First-principles data

rhombohedral CoFeNi₂ (No. 166); LDA (VWN); magnetic moment per atom: 1.30 μ_B/atom
L12 Fe₃Pt (No. 221); DFT-PBE; magnetic moment per atom: 2.14 μ_B/atom; vs experiment: saturation moment per atom = 2.15 μB
cubic Al₄CoNi₃ (No. 229); AM05; magnetic moment per atom: 0.07 μ_B/atom
orthorhombic Fe₃Mn₂Ni₇ (No. 69), -0.5% biaxial strain in the (001) plane; DFT (r2SCAN); magnetic moment per atom: 1.70 μ_B/atom
Zn2Mn2SeTe3 (P3m1), on the lattice of Cd2Mn2SeTe3; WC; magnetic moment per atom: 1.23 μ_B/atom
orthorhombic C₂MnV (No. 38); DFT-PBEsol; magnetic moment per atom: 0.13 μ_B/atom
Nb3VSe4Te4 (P3m1); DFT-PBEsol; magnetic moment per atom: 0.07 μ_B/atom
monoclinic Mg₃Ni₃O₈V (No. 12); PBE+U; magnetic moment per atom: 0.47 μ_B/atom
rhombohedral CrO₃Ru (No. 161); vdW-DF-cx (remark: not the ground state); magnetic moment per atom: 0.00 μ_B/atom
rhombohedral Be₂CoFO₃ (No. 167); PBE+U; magnetic moment per atom: 0.57 μ_B/atom
A15 AlV₃; DFT-PBEsol; magnetic moment per atom: 0.15 μ_B/atom
trigonal Co₂MnPb₂Ru (No. 164), +1.5% uniaxial strain along [1-100], other dimensions held; revPBE; magnetic moment per atom: 0.95 μ_B/atom
cubic NiO (No. 225), +2.4% biaxial strain in the (001) plane, other dimensions held; DFT-PBE (remark: not the ground state; doubtful); magnetic moment per atom: 0.00 μ_B/atom
cubic AlCoNi (No. 216), -2.25% biaxial strain in the (001) plane; DFT-PBEsol; magnetic moment per atom: 0.36 μ_B/atom
orthorhombic O₆Pb₂RuZr (No. 38); MS2; magnetic moment per atom: 0.20 μ_B/atom
rhombohedral O₆TiV₃ (No. 146), -0.5% biaxial strain in the (0001) plane; DFT (r2SCAN); magnetic moment per atom: 0.15 μ_B/atom
orthorhombic Li₂Se₂V (No. 23); DFT (r2SCAN); magnetic moment per atom: 0.60 μ_B/atom
orthorhombic Fe₂HfW (No. 47), on the lattice of HfWRu2; LAK; magnetic moment per atom: 0.89 μ_B/atom
rhombohedral AuNi (No. 166); DFT-PBE; magnetic moment per atom: 0.20 μ_B/atom
rhombohedral Ca₃FeO₆Sc (No. 167); DFT (r2SCAN); magnetic moment per atom: 0.00 μ_B/atom
tetragonal BaMnSb₂ (No. 139), +1% biaxial strain in the (001) plane; DFT (LDA); magnetic moment per atom: 0.00 μ_B/atom
HfVO4 (Cmmm), at 8 GPa; DFT-PBE; magnetic moment per atom: 0.17 μ_B/atom
L10 NiFe (P4/mmm), -1.6% uniaxial strain along [001]; DFT-PBE; magnetic moment per atom: 1.64 μ_B/atom; vs experiment: unstrained NiFe (alloy, Fm-3m): saturation moment per atom = 1.64 μB (magnetic induction)
monoclinic Co₃F₈Li₄O (No. 8), +2% biaxial strain in the (100) plane; WC; magnetic moment per atom: 0.56 μ_B/atom